Relaxed structures from a DFT study of interstitial Au in BeO (P63mc)

They can include metastable forms and reference structures, such as a clean host or a free molecule. Learned potentials proposed many of the starting structures, and made any amorphous part.

A periodic cell (AuBe52O52, charge +1), relaxed in HSE06:
105
Lattice="6.7271 6.991 0 -2.6908 9.3213 0 4.0363 2.3303 8.741" pbc="T T T"
Be -1.341 8.544 0.015
Be 1.309 8.552 0.02
Be 0.034 10.861 0.016
Be 2.684 10.903 0.014
Be 5.389 10.877 0.025
Be 1.333 13.165 0.022
Be 4.05 13.171 0.029
Be 4.893 7.482 1.134
O 0.343 1.74 1.521
O 5.302 6.023 1.487
O 3.839 8.575 1.484
O 2.703 6.233 1.637
O 1.417 3.966 1.653
O 0.002 6.219 1.661
O -1.372 8.563 1.667
O 1.298 8.55 1.663
O 0.102 10.873 1.665
O 2.728 10.88 1.666
O 5.411 10.858 1.674
O 1.351 13.163 1.664
O 4.049 13.198 1.673
Be 2.72 3.102 2.199
Be 3.99 5.357 2.2
Be 1.362 5.482 2.193
Be -0.028 7.764 2.196
Be 2.601 7.772 2.195
Be -1.188 10.107 2.179
Be 1.399 10.097 2.208
Be 4.049 10.096 2.198
Be 6.835 10.223 2.169
Be 2.707 12.419 2.211
Be 5.391 12.431 2.201
Be 4.022 14.745 2.199
Au 5.864 8.044 2.899
O 4.004 5.359 3.841
O 1.369 5.482 3.849
O -0.034 7.767 3.841
O 2.614 7.785 3.83
O 5.389 12.426 3.845
O 2.713 3.098 3.867
O 8.218 7.788 3.896
O 1.397 10.098 3.861
O 4.058 10.071 3.858
O 6.838 10.211 3.89
O 2.707 12.42 3.861
O 4.006 14.763 3.858
Be 4.042 3.848 4.395
Be 1.427 3.977 4.403
Be 2.709 6.242 4.381
Be 1.301 8.538 4.38
Be 0.113 10.882 4.411
Be 2.728 10.877 4.388
Be 5.397 10.884 4.394
Be 4.052 13.194 4.386
Be 6.726 13.214 4.375
Be 5.373 15.524 4.399
Be 5.304 6.044 4.542
O 4.997 7.545 4.487
Be 3.853 8.564 4.544
Be 7.128 8.773 4.543
O 2.708 6.234 6.031
O 1.315 8.535 6.029
O 6.78 8.573 6.043
O 2.693 10.886 6.028
O 5.38 10.871 6.031
O 4.056 13.179 6.032
O 6.728 13.207 6.021
O 5.367 15.516 6.035
O 4.02 3.856 6.069
O 9.436 8.545 6.076
O 8.099 10.892 6.071
O 5.391 6.075 6.163
O 3.92 8.618 6.169
Be 5.337 7.743 6.426
Be 1.381 10.075 6.544
Be 8.083 12.475 6.538
Be 2.692 3.097 6.559
Be 4.017 5.416 6.606
Be 8.071 7.725 6.564
Be 2.65 7.773 6.621
Be 4.018 10.131 6.615
Be 6.706 10.116 6.562
Be 2.708 12.419 6.557
Be 5.395 12.42 6.562
Be 4.05 14.706 6.613
Be 6.715 14.754 6.565
O 4.02 5.447 8.221
O 6.737 5.406 8.248
O 8.036 7.717 8.173
O 5.373 7.769 8.179
O 4.027 10.116 8.249
O 6.675 10.093 8.171
O 2.717 12.413 8.192
O 5.403 12.425 8.216
O 8.064 12.486 8.176
O 6.724 14.765 8.223
O 8.116 17.042 8.181
O 2.68 7.749 8.255
O 9.384 10.068 8.361
Be 9.434 8.31 8.609
Be 7.887 11.004 8.607
Be 4.142 3.933 8.704
Be 5.4 6.239 8.724
Be 4.04 8.541 8.737
Be 6.687 8.525 8.706

A periodic cell (AuBe52O52, net moment 1 μB), relaxed in HSE06:
105
Lattice="6.7271 6.991 0 -2.6908 9.3213 0 4.0363 2.3303 8.741" pbc="T T T"
O 4.987 6.497 1.404
O -0.912 8.807 1.425
O 4.058 12.753 1.397
O 1.35 3.91 1.629
O 4.037 3.93 1.589
O -0.019 6.23 1.613
O 2.601 6.236 1.631
O 1.428 8.544 1.642
O 6.747 8.554 1.619
O 4.022 8.651 1.639
O 2.642 10.84 1.63
O 5.442 10.827 1.641
O 0.042 10.986 1.633
Be 3.964 5.516 2.003
Be 2.689 12.378 1.998
Be 2.701 3.164 2.142
Be 1.305 5.457 2.146
Be 0.065 7.799 2.141
Be 5.352 7.832 2.13
Be 1.332 10.099 2.148
Be -1.286 10.161 2.135
Be 5.388 12.391 2.131
Au 4.134 14.833 2.09
Be 2.725 7.801 2.154
Be 4.038 10.148 2.152
Be 6.754 10.089 2.152
Be 2.801 14.073 3.465
O 2.676 3.13 3.817
O 4.097 5.433 3.825
O 1.352 5.456 3.809
O -0.002 7.786 3.82
O 2.709 7.781 3.816
O 5.374 7.815 3.834
O 8.074 7.777 3.817
O 1.344 10.125 3.813
O 6.738 10.109 3.812
O 4.029 10.152 3.816
O 5.397 12.43 3.836
O 2.688 12.526 3.826
Be 1.325 3.907 4.347
Be 2.664 6.249 4.347
Be 1.345 8.563 4.342
Be 4.03 8.598 4.343
Be 6.739 8.572 4.346
Be -0.012 10.88 4.346
Be 2.683 10.876 4.349
Be 6.74 13.225 4.347
Be 3.919 3.849 4.442
Be 5.404 10.876 4.351
O 3.909 14.714 4.422
Be 5.379 15.551 4.389
Be 5.355 6.418 4.582
Be 4.181 13.121 4.577
O 4.035 3.92 6.009
O 2.683 6.227 5.975
O 1.352 8.562 5.979
O 4.036 8.587 5.975
O 6.723 8.568 5.993
O 9.417 8.58 5.984
O 2.685 10.903 5.977
O 5.405 10.882 5.994
O 8.07 10.903 5.985
O 6.726 13.214 5.994
O 5.416 15.577 6.031
O 5.303 6.312 6.143
O 4.069 13.129 6.135
Be 2.678 3.141 6.528
Be 2.705 7.791 6.501
Be 8.069 7.793 6.522
Be 1.341 10.116 6.519
Be 4.049 10.122 6.511
Be 6.741 10.114 6.537
Be 8.069 12.453 6.534
Be 4.035 14.782 6.521
Be 6.729 14.773 6.52
Be 4.002 5.477 6.593
Be 5.366 7.848 6.597
Be 2.682 12.435 6.566
Be 5.42 12.404 6.602
O 2.733 7.77 8.11
O 8.04 7.783 8.132
O 4.072 10.104 8.125
O 9.421 10.168 8.125
O 6.696 14.754 8.131
O 8.074 17.11 8.14
O 4.028 5.46 8.206
O 6.719 5.463 8.175
O 5.381 7.813 8.209
O 6.749 10.123 8.181
O 5.393 12.425 8.218
O 2.677 12.482 8.156
O 8.076 12.463 8.177
Be 9.364 8.613 8.633
Be 2.764 10.933 8.644
Be 8.084 15.485 8.625
Be 4.033 3.908 8.716
Be 5.381 6.243 8.716
Be 4.029 8.571 8.704
Be 6.719 8.58 8.716
Be 5.4 10.879 8.738
Be 8.082 10.914 8.728
Be 4.039 13.239 8.722
Be 6.727 13.213 8.718
Be 9.423 13.231 8.734
Be 5.374 15.56 8.657

A periodic cell (AuBe52O52, charge -1), relaxed in HSE06 with forces of up to 0.25 eV/Å left:
105
Lattice="6.7271 6.991 0 -2.6908 9.3213 0 4.0363 2.3303 8.741" pbc="T T T"
Be -0.08 1.53 0.006
Be 0.016 6.149 0.036
Be 2.753 6.089 0.014
Be 5.382 6.145 0.006
Be -1.324 8.546 0.019
Be 4.023 8.484 0.032
Be 5.404 10.856 0.04
Be 1.238 3.903 0.071
Be 1.35 8.261 0.124
Be -0.33 11.013 0.176
Be 4.226 13.278 0.202
Be 3.052 10.968 0.33
O 2.976 12.469 0.298
O 1.299 3.87 1.718
O 0.051 6.166 1.699
O 2.731 6.168 1.669
O 5.396 6.181 1.658
O 1.365 8.428 1.74
O 4.047 8.489 1.686
O 6.7 8.531 1.653
O -1.307 8.579 1.666
O -0.031 10.885 1.738
O 5.37 10.854 1.711
O 3.98 3.881 1.753
O 2.738 10.745 1.859
O 4.266 13.31 1.874
Be 2.735 12.46 1.986
Be 2.689 3.12 2.244
Be 1.399 5.4 2.195
Be 4.056 5.39 2.223
Be 0.005 7.731 2.199
Be 2.716 7.7 2.236
Be 5.383 7.722 2.209
Be 1.341 10.033 2.201
Be -1.359 10.119 2.196
Be 6.722 10.07 2.216
Be 4.076 14.81 2.229
Be 4.062 10.01 2.288
Be 5.453 12.401 2.275
O 1.417 5.395 3.815
O 0.006 7.75 3.81
O 8.064 7.829 3.778
O 6.742 10.068 3.849
O 2.685 12.407 3.839
O 4.014 14.797 3.826
O 2.693 3.097 3.891
O 4.062 5.432 3.881
O 2.705 7.729 3.88
O 5.387 7.753 3.862
O 4.046 10.031 3.896
O 1.332 10.063 3.871
O 5.412 12.368 3.941
Be 5.353 15.601 4.234
Be 3.958 13.242 4.284
Be 6.835 13.187 4.254
Be 1.363 3.858 4.398
Be 4.056 3.866 4.376
Be 2.729 6.183 4.409
Be 5.395 6.21 4.441
Be 1.356 8.528 4.382
Be 4.04 8.493 4.429
Be 6.731 8.524 4.394
Be 5.392 10.75 4.351
Be 0.003 10.867 4.385
Be 2.685 10.868 4.368
O 5.35 15.743 5.729
Be 5.403 12.402 5.825
O 6.834 13.14 5.818
O 4.007 13.194 5.912
O 4.039 3.877 6.043
O 1.326 8.515 6.045
O 6.715 8.553 6.035
O 9.443 8.556 6.037
O 5.382 10.793 5.967
O 2.698 10.851 6.045
O 2.703 6.193 6.051
O 5.384 6.212 6.06
O 4.024 8.509 6.061
O 8.072 10.856 6.052
Be 6.593 14.759 6.232
Be 8.083 7.774 6.517
Be 2.694 12.424 6.543
Be 2.701 3.094 6.573
Be 4.071 5.43 6.585
Be 2.673 7.738 6.6
Be 5.391 7.726 6.589
Be 1.345 10.07 6.587
Be 4.028 10.059 6.584
Be 6.731 10.064 6.59
Be 8.091 12.414 6.554
Be 4.27 14.714 6.68
O 5.688 14.471 7.375
Au 5.451 12.471 8.073
O 3.976 5.415 8.242
O 5.381 7.749 8.244
O 8.113 7.671 8.183
O 4.003 9.982 8.244
O 6.769 9.958 8.241
O 9.388 10.051 8.222
O 2.597 12.411 8.219
O 8.134 12.399 8.245
O 8.11 17.075 8.244
O 2.731 7.733 8.256
O 6.467 5.446 8.352
Be 5.494 15.357 8.647

A periodic cell (AuBe52O52, charge -2, net moment 1 μB), relaxed in HSE06 with forces of up to 0.23 eV/Å left:
105
Lattice="6.7271 6.991 0 -2.6908 9.3213 0 4.0363 2.3303 8.741" pbc="T T T"
Be -0.07 1.531 0.004
Be 0.012 6.149 0.027
Be 2.76 6.078 0.014
Be 5.383 6.144 0.002
Be 4.015 8.492 0.03
Be -1.314 8.561 0.011
Be 5.397 10.854 0.039
Be 1.244 3.906 0.063
Be 1.353 8.235 0.117
Be -0.296 11.038 0.22
Be 4.226 13.296 0.198
O 2.973 12.51 0.307
Be 3.035 11.008 0.38
O 1.298 3.883 1.708
O 0.055 6.172 1.683
O 2.735 6.164 1.67
O 5.395 6.182 1.658
O 1.37 8.394 1.742
O 4.041 8.489 1.685
O 6.684 8.529 1.654
O -1.302 8.593 1.662
O 5.384 10.85 1.7
O 3.976 3.882 1.778
O -0.104 10.935 1.793
Be 1.345 10.071 1.896
O 2.798 10.797 1.916
O 4.283 13.329 1.859
Be 2.746 12.482 2.017
Be 1.396 5.406 2.191
Be 4.055 5.387 2.229
Be 0.004 7.737 2.202
Be 2.714 7.698 2.244
Be 5.375 7.723 2.208
Be -1.379 10.127 2.218
Be 6.729 10.072 2.209
Be 4.083 14.816 2.229
Be 2.679 3.14 2.273
Be 4.077 10.011 2.297
Be 5.457 12.402 2.259
O 1.412 5.396 3.805
O -0.006 7.752 3.804
O 8.05 7.82 3.796
O 6.754 10.062 3.832
O 2.692 12.423 3.848
O 4.016 14.796 3.822
O 2.694 3.109 3.913
O 4.057 5.436 3.886
O 2.702 7.726 3.884
O 5.384 7.749 3.861
O 4.049 10.014 3.889
O 1.329 10.069 3.891
O 5.414 12.358 3.874
Be 6.801 13.171 4.241
Be 5.349 15.595 4.243
Be 5.393 10.761 4.322
Be 2.67 10.861 4.337
Be 3.994 13.223 4.295
Be 1.359 3.862 4.402
Be 4.065 3.868 4.388
Be 2.715 6.182 4.415
Be 5.395 6.203 4.444
Be 4.037 8.492 4.432
Be 6.727 8.525 4.4
Be 1.349 8.551 4.364
Be 0.019 10.858 4.373
O 5.346 15.726 5.738
O 6.832 13.141 5.78
O 5.38 10.717 5.891
O 4.014 13.197 5.897
O 1.319 8.508 6.048
O 6.719 8.543 6.039
O 9.436 8.554 6.043
O 2.7 10.852 6.043
Be 5.416 12.336 6.036
O 4.043 3.875 6.053
O 2.689 6.186 6.059
O 5.368 6.212 6.054
O 4.014 8.496 6.062
O 8.069 10.854 6.054
Be 6.595 14.727 6.225
Be 8.082 7.762 6.519
Be 2.722 12.427 6.546
Be 2.7 3.092 6.571
Be 4.064 5.429 6.583
Be 2.661 7.735 6.597
Be 5.389 7.721 6.582
Be 1.348 10.071 6.571
Be 4.036 10.062 6.565
Be 6.714 10.071 6.586
Be 8.048 12.417 6.562
Be 4.3 14.68 6.681
O 5.71 14.433 7.378
O 3.977 5.417 8.241
O 8.118 7.662 8.184
O 5.379 7.751 8.239
O 6.778 9.939 8.242
O 4.001 9.978 8.238
O 9.39 10.056 8.224
O 2.617 12.429 8.229
Au 5.454 12.475 8.162
O 8.115 17.089 8.237
O 6.477 5.461 8.342
O 2.725 7.731 8.256
O 8.118 12.414 8.262
Be 5.499 15.326 8.643

A periodic cell (AuBe52O52, charge -3), relaxed in HSE06 with forces of up to 0.21 eV/Å left:
105
Lattice="6.7271 6.991 0 -2.6908 9.3213 0 4.0363 2.3303 8.741" pbc="T T T"
Be 0.042 6.225 0.031
Be -1.29 8.537 0.049
Be 2.709 10.878 0.034
Be 1.383 8.546 0.052
Be 0.015 10.882 0.091
Be 4.071 13.226 0.064
O 1.239 3.742 1.323
O 2.707 6.302 1.338
O 5.598 6.26 1.407
O 1.383 13.185 1.531
Be 4.171 5.567 1.724
O 0.067 6.193 1.68
O -1.271 8.515 1.679
O 1.396 8.526 1.692
O 4.066 8.54 1.669
O 6.742 8.52 1.662
O 0.028 10.846 1.69
O 2.705 10.881 1.69
O 5.381 10.88 1.653
O 4.069 13.212 1.696
Be 1.481 5.316 1.81
Be 6.751 10.094 2.11
Be 0.068 7.744 2.23
Be 2.774 7.677 2.199
Be 5.392 7.7 2.21
Be -1.303 10.113 2.191
Be 1.359 10.101 2.216
Be 4.064 10.096 2.185
Be 5.427 12.421 2.206
Be 2.671 12.458 2.208
Be 4.067 14.769 2.2
Be 2.656 3.386 2.314
O 2.139 4.719 2.987
Au 3.966 5.502 3.788
O 4.096 10.094 3.846
O 6.812 10.193 3.797
O 0.024 7.808 3.881
O 2.688 7.8 3.906
O 8.112 7.764 3.855
O 5.524 7.913 3.88
O 1.414 10.044 3.875
O 2.732 12.369 3.871
O 5.365 12.459 3.864
O 4.183 14.777 3.865
O 2.818 2.872 3.963
Be 1.51 4.118 4.272
Be 5.656 6.373 4.444
Be 1.372 8.547 4.409
Be 4.095 8.54 4.382
Be 6.837 8.678 4.361
Be 0.055 10.772 4.42
Be 2.758 10.834 4.381
Be 5.455 10.907 4.358
Be 4.008 13.215 4.391
Be 5.448 15.571 4.39
Be 4.032 3.596 4.625
Be 6.549 13.322 4.57
O 1.124 5.651 4.657
Be 2.422 6.408 4.791
O 4.071 8.57 6.039
O 6.779 8.604 6.024
O 2.759 10.835 6.042
O 5.413 10.911 6.024
O 3.997 13.194 6.044
O 5.412 15.575 6.033
Be 3.999 5.398 6.135
O 5.526 6.288 6.082
O 1.361 8.553 6.065
O 8.131 10.838 6.105
O 6.767 17.802 6.073
O 4.085 3.678 6.197
O 6.502 13.337 6.245
O 2.641 6.371 6.334
Be 7.981 12.464 6.377
Be 5.423 7.8 6.538
Be 8.097 7.778 6.538
Be 6.784 10.158 6.537
Be 2.685 3.078 6.607
Be 1.401 10.087 6.563
Be 4.101 10.101 6.57
Be 4.08 14.752 6.56
Be 6.722 14.82 6.649
Be 2.72 7.856 6.692
Be 2.731 12.374 6.652
Be 5.313 12.447 6.658
O 3.997 5.374 8.139
O 5.381 7.783 8.14
O 6.777 5.394 8.156
O 8.112 7.764 8.152
O 4.089 10.101 8.23
O 9.412 10.102 8.213
O 6.733 10.157 8.152
O 8.165 17.076 8.174
O 2.727 7.83 8.306
O 2.735 12.4 8.277
O 5.367 12.416 8.29
O 8.041 12.434 8.271
O 6.78 14.795 8.259
Be 5.332 6.12 8.541
Be 6.739 8.597 8.556
Be 9.521 8.568 8.613
Be 4.039 3.894 8.733
Be 8.083 10.9 8.736
Be 9.432 13.172 8.673
Be 5.39 15.506 8.705

A periodic cell (AuBe52O52, charge -4, net moment 1 μB), relaxed in HSE06:
105
Lattice="6.7271 6.991 0 -2.6908 9.3213 0 4.0363 2.3303 8.741" pbc="T T T"
Be -0.137 1.549 0.036
Be 2.757 6.047 0.013
Be 0.005 6.13 0.017
Be 3.971 8.505 0.026
Be -1.321 8.58 0.037
Be 5.399 10.857 0.049
Be 1.246 3.899 0.072
Be 1.367 8.215 0.136
Be -0.336 11.006 0.201
Be 4.197 13.265 0.174
Be 2.954 10.912 0.323
O 2.95 12.459 0.272
Be 1.362 10.089 1.571
O 1.3 3.882 1.718
O 0.054 6.163 1.693
O 2.733 6.152 1.679
O 5.383 6.183 1.651
O 1.374 8.392 1.748
O 4.028 8.482 1.695
O 6.66 8.536 1.684
O -1.311 8.595 1.682
O 5.385 10.847 1.71
O 3.976 3.877 1.782
O -0.108 10.938 1.803
O 4.26 13.322 1.833
O 2.785 10.793 1.921
Be 2.728 12.439 1.984
Be 1.395 5.401 2.196
Be 4.053 5.377 2.235
Be 0.012 7.746 2.196
Be 5.361 7.725 2.222
Be -1.372 10.136 2.227
Be 6.73 10.073 2.211
Be 5.449 12.402 2.237
Be 4.076 14.82 2.201
Be 2.69 3.123 2.28
Be 2.706 7.702 2.259
Be 4.047 10.009 2.297
O 1.417 5.388 3.804
O 0 7.759 3.794
O 8.063 7.829 3.805
O 6.778 10.054 3.813
O 2.69 12.418 3.825
O 5.419 12.362 3.833
O 4.024 14.831 3.777
O 2.707 3.109 3.926
O 4.065 5.436 3.893
O 2.694 7.716 3.887
O 5.39 7.747 3.861
O 4.046 10.004 3.879
O 1.35 10.074 4.037
Be 3.985 13.247 4.218
Be 6.801 13.174 4.224
Be 5.366 15.604 4.233
Be 5.398 10.744 4.272
Be 1.37 3.857 4.411
Be 4.087 3.859 4.419
Be 2.714 6.179 4.435
Be 5.405 6.207 4.446
Be 6.732 8.526 4.406
Be 1.36 8.56 4.398
Be 0.045 10.858 4.406
Be 2.688 10.86 4.387
Be 4.036 8.492 4.483
O 6.833 13.155 5.75
O 5.382 15.737 5.729
O 5.443 10.681 5.787
O 4.006 13.307 5.755
O 4.023 8.366 6.038
O 6.732 8.53 6.038
Be 5.385 12.335 5.999
O 4.057 3.884 6.069
O 2.675 6.152 6.064
O 5.402 6.192 6.059
O 1.329 8.494 6.084
O 9.445 8.565 6.08
O 8.08 10.843 6.051
O 2.738 10.903 6.081
Be 6.6 14.708 6.23
Be 8.094 7.765 6.522
Be 2.72 3.104 6.588
Be 4.067 5.42 6.587
Be 2.699 7.725 6.592
Be 5.361 7.725 6.57
Be 1.399 10.082 6.573
Be 6.711 10.081 6.578
Be 2.881 12.447 6.634
Be 8.004 12.399 6.593
Be 4.277 14.683 6.617
Be 4.207 10.695 6.84
O 5.661 14.395 7.338
Au 5.343 12.393 8.072
O 8.116 7.635 8.182
O 5.376 7.734 8.246
O 6.774 9.887 8.249
O 9.347 10.055 8.239
O 3.984 5.43 8.255
O 2.72 7.72 8.268
O 3.986 9.941 8.314
O 2.478 12.448 8.308
O 8.186 12.401 8.278
O 8.109 17.079 8.251
O 6.473 5.462 8.364
Be 5.469 15.261 8.611
Be 9.408 8.469 8.732

A periodic cell (AuBe52O52, charge -5), relaxed in HSE06 with forces of up to 0.28 eV/Å left:
105
Lattice="6.7271 6.991 0 -2.6908 9.3213 0 4.0363 2.3303 8.741" pbc="T T T"
Be -0.141 1.559 0.019
Be 2.764 6.018 0.029
Be 0.014 6.114 0.025
Be 3.98 8.485 0.046
Be -1.304 8.585 0.032
Be 5.429 10.861 0.037
Be 1.259 3.879 0.076
Be 1.387 8.2 0.129
Be -0.299 10.958 0.187
Be 4.194 13.253 0.162
Be 2.97 10.873 0.284
O 2.948 12.435 0.257
Be 1.328 10.079 1.514
O 1.302 3.881 1.723
O 2.738 6.141 1.692
O 0.059 6.162 1.699
O 5.388 6.184 1.651
O 1.38 8.39 1.734
O 4.029 8.471 1.707
O 6.657 8.54 1.685
O -1.309 8.595 1.677
O 5.388 10.854 1.718
O 3.98 3.873 1.783
O -0.104 10.935 1.808
O 4.253 13.319 1.822
O 2.755 10.776 1.889
Be 2.715 12.422 1.966
Be 1.404 5.394 2.208
Be 4.06 5.371 2.246
Be 5.365 7.727 2.228
Be 0.016 7.754 2.183
Be -1.375 10.144 2.222
Be 6.731 10.075 2.21
Be 5.447 12.405 2.231
Be 4.077 14.818 2.196
Be 2.69 3.12 2.284
Be 2.707 7.699 2.267
Be 4.029 10.01 2.276
O 1.426 5.396 3.802
O 0.005 7.783 3.77
O 8.055 7.841 3.801
O 6.776 10.062 3.807
O 2.686 12.419 3.823
O 5.419 12.37 3.822
O 4.031 14.833 3.772
O 2.692 3.119 3.926
O 4.081 5.444 3.881
O 2.696 7.736 3.885
O 5.39 7.755 3.868
O 4.028 10.012 3.852
O 1.342 10.09 4.045
Be 5.386 10.742 4.236
Be 3.976 13.247 4.218
Be 6.821 13.198 4.195
Be 5.373 15.615 4.223
Be 1.364 3.884 4.439
Be 6.73 8.543 4.417
Be 1.363 8.576 4.403
Be 0.039 10.876 4.412
Be 2.676 10.877 4.395
Be 4.076 3.871 4.451
Be 2.728 6.194 4.477
Be 5.409 6.21 4.45
Be 4.035 8.511 4.485
O 5.406 10.657 5.737
O 6.841 13.221 5.694
O 4.023 13.31 5.749
O 5.399 15.758 5.715
O 3.981 3.931 6.047
O 2.782 6.242 6.036
O 6.731 8.54 6.046
Be 5.421 12.328 5.95
O 5.444 6.2 6.061
O 4.05 8.436 6.053
O 1.332 8.518 6.084
O 9.436 8.587 6.082
O 2.739 10.897 6.082
O 8.028 10.851 6.065
Be 6.604 14.723 6.223
Be 8.094 7.783 6.52
Be 2.701 3.153 6.58
Be 4.044 5.435 6.564
Be 2.717 7.72 6.574
Be 5.375 7.732 6.57
Be 1.394 10.103 6.569
Be 6.673 10.132 6.608
Be 4.273 14.695 6.594
Be 4.189 10.576 6.788
Be 7.472 12.247 6.842
Be 3.17 12.356 6.784
O 5.649 14.396 7.322
Au 5.387 12.346 8.012
O 8.124 7.623 8.184
O 9.344 10.05 8.244
O 4.006 5.434 8.259
O 2.728 7.724 8.272
O 5.383 7.715 8.254
O 6.784 9.842 8.29
O 4.003 9.92 8.322
O 2.458 12.447 8.32
O 8.242 12.383 8.341
O 8.115 17.076 8.251
O 6.49 5.444 8.39
Be 5.46 15.246 8.593
Be 9.415 8.471 8.727

A periodic cell (AuBe52O52, charge +3, net moment 2 μB), relaxed in HSE06 with forces of up to 0.23 eV/Å left:
105
Lattice="6.7271 6.991 0 -2.6908 9.3213 0 4.0363 2.3303 8.741" pbc="T T T"
O 4.908 6.43 1.518
O -0.944 8.714 1.547
O 1.317 3.893 1.644
O 4.019 3.937 1.641
O 2.543 6.235 1.646
O 6.733 8.497 1.637
O 1.452 8.589 1.619
O 4.001 8.635 1.64
O 5.397 10.818 1.621
O 2.668 10.901 1.644
O 0.039 10.956 1.641
O 4.025 12.948 1.568
O -0.066 6.245 1.655
Au 3.969 14.978 1.873
Be 0.213 7.803 2.059
Be 5.414 12.291 2.053
Be 2.682 3.156 2.174
Be 1.294 5.425 2.181
Be 3.847 5.463 2.186
Be 2.716 7.788 2.17
Be 5.286 7.891 2.181
Be 1.355 10.13 2.168
Be 4.001 10.134 2.174
Be 6.737 10.075 2.168
Be -1.256 10.215 2.183
Be 2.596 12.399 2.191
Be 5.4 13.991 3.408
O 2.682 3.13 3.827
O 1.351 5.431 3.835
O 4.031 5.461 3.825
O -0.052 7.743 3.817
O 2.676 7.781 3.83
O 5.371 7.775 3.814
O 8.077 7.813 3.829
O 1.327 10.099 3.833
O 4.024 10.132 3.831
O 6.708 10.117 3.814
O 2.651 12.433 3.837
O 5.37 12.513 3.805
O 4.125 14.73 3.989
Be 1.343 3.874 4.37
Be 3.997 3.91 4.375
Be 2.693 6.23 4.378
Be 5.286 6.279 4.422
Be 1.395 8.586 4.385
Be 4.019 8.567 4.364
Be 6.703 8.58 4.365
Be 5.374 10.825 4.379
Be 0.011 10.926 4.373
Be 2.665 10.87 4.373
Be 3.889 13.101 4.51
Be 6.873 13.122 4.502
Be 5.416 15.734 4.515
O 4.026 3.907 6.005
O 2.68 6.229 6.009
O 5.368 6.234 6.016
O 1.329 8.569 6.02
O 4.025 8.561 5.992
O 6.705 8.568 5.994
O 9.408 8.567 6.027
O 2.67 10.887 6.029
O 5.375 10.904 5.988
O 8.059 10.896 6.001
O 6.726 13.219 6.042
O 4.017 13.206 6.053
O 5.379 15.573 6.053
Be 2.676 3.151 6.529
Be 2.697 7.772 6.528
Be 5.366 7.793 6.547
Be 1.325 10.128 6.491
Be 4.043 10.105 6.518
Be 6.726 10.117 6.54
Be 4.023 5.45 6.555
Be 8.033 7.814 6.556
Be 2.653 12.45 6.565
Be 5.373 12.431 6.579
Be 8.083 12.431 6.574
Be 4.012 14.785 6.579
Be 6.714 14.776 6.57
O 4.03 5.441 8.193
O 6.711 5.465 8.199
O 2.688 7.77 8.172
O 5.347 7.779 8.189
O 8.002 7.783 8.161
O 4.072 10.101 8.155
O 6.732 10.113 8.181
O 9.397 10.154 8.163
O 5.374 12.447 8.2
O 2.691 12.466 8.183
O 8.056 12.458 8.197
O 6.695 14.776 8.185
O 8.057 17.124 8.322
Be 9.23 8.651 8.631
Be 2.821 10.952 8.625
Be 8.056 15.462 8.634
Be 4.027 3.898 8.711
Be 5.361 6.229 8.727
Be 4.023 8.555 8.673
Be 6.663 8.567 8.726
Be 5.425 10.901 8.697
Be 8.049 10.92 8.721
Be 6.709 13.221 8.729
Be 9.418 13.185 8.695
Be 4.043 13.251 8.727
Be 5.348 15.566 8.722

A periodic cell (AuBe52O52, charge -3), relaxed in HSE06 with forces of up to 0.25 eV/Å left:
105
Lattice="6.7271 6.991 0 -2.6908 9.3213 0 4.0363 2.3303 8.741" pbc="T T T"
Be 0.04 6.23 0.036
Be 1.38 8.551 0.048
Be 2.716 10.871 0.033
Be -1.298 8.541 0.051
Be 0.014 10.882 0.083
Be 4.065 13.223 0.07
O 1.211 3.753 1.302
O 2.716 6.292 1.373
O 5.527 6.254 1.492
O 1.37 13.156 1.506
O 6.74 8.528 1.642
O 5.379 10.881 1.648
O 0.065 6.197 1.684
O -1.291 8.523 1.679
O 1.383 8.532 1.682
O 4.064 8.538 1.67
O 0.018 10.853 1.685
O 2.701 10.872 1.686
O 4.065 13.212 1.7
Be 1.475 5.305 1.829
Be 4.119 5.485 1.753
Be 6.748 10.104 2.107
Be 2.756 7.699 2.22
Be 5.406 7.742 2.202
Be 0.058 7.752 2.229
Be -1.308 10.114 2.193
Be 1.353 10.105 2.217
Be 4.061 10.092 2.188
Be 5.426 12.422 2.212
Be 2.672 12.452 2.228
Be 4.053 14.763 2.222
Be 2.67 3.343 2.326
O 2.148 4.671 2.982
Au 3.972 5.464 3.827
O 4.125 10.059 3.848
O 6.817 10.192 3.793
O 0.009 7.82 3.878
O 8.11 7.767 3.854
O 2.63 7.924 3.892
O 5.544 7.895 3.86
O 1.389 10.063 3.875
O 2.806 12.246 3.872
O 5.38 12.457 3.862
O 4.183 14.784 3.872
O 2.828 2.856 3.973
Be 1.502 4.105 4.261
Be 4.097 8.499 4.374
Be 1.331 8.591 4.416
Be 6.841 8.675 4.357
Be 0.048 10.771 4.433
Be 2.781 10.765 4.391
Be 5.454 10.901 4.356
Be 3.998 13.208 4.386
Be 5.439 15.577 4.392
Be 4.13 3.516 4.541
Be 5.642 6.368 4.482
O 1.165 5.689 4.616
Be 6.563 13.326 4.551
Be 2.455 6.524 4.702
O 4.077 8.57 6.044
O 6.783 8.609 6.023
O 5.414 10.909 6.026
O 4.002 13.193 6.043
O 5.412 15.577 6.04
O 5.529 6.293 6.11
O 1.353 8.562 6.077
O 2.751 10.824 6.057
O 8.133 10.853 6.083
O 6.764 17.807 6.086
O 4.084 3.705 6.153
O 6.515 13.329 6.224
Be 4.025 5.432 6.289
O 2.654 6.377 6.289
Be 7.999 12.485 6.285
Be 5.429 7.816 6.546
Be 6.789 10.165 6.537
Be 2.694 3.086 6.586
Be 8.097 7.782 6.551
Be 1.39 10.091 6.588
Be 4.1 10.099 6.574
Be 2.725 12.38 6.633
Be 5.321 12.445 6.649
Be 4.088 14.746 6.558
Be 6.726 14.814 6.645
Be 2.721 7.857 6.683
O 4.003 5.383 8.086
O 5.388 7.797 8.148
O 6.773 5.391 8.151
O 8.109 7.766 8.169
O 4.082 10.104 8.234
O 9.419 10.1 8.215
O 6.738 10.157 8.158
O 8.142 17.086 8.209
O 2.726 7.829 8.301
O 2.729 12.404 8.264
O 5.368 12.418 8.281
O 8.052 12.437 8.279
O 6.781 14.788 8.252
Be 5.342 6.137 8.531
Be 6.743 8.603 8.582
Be 4.044 3.894 8.717
Be 9.497 8.572 8.663
Be 8.085 10.908 8.738
Be 9.422 13.18 8.676
Be 5.39 15.493 8.689
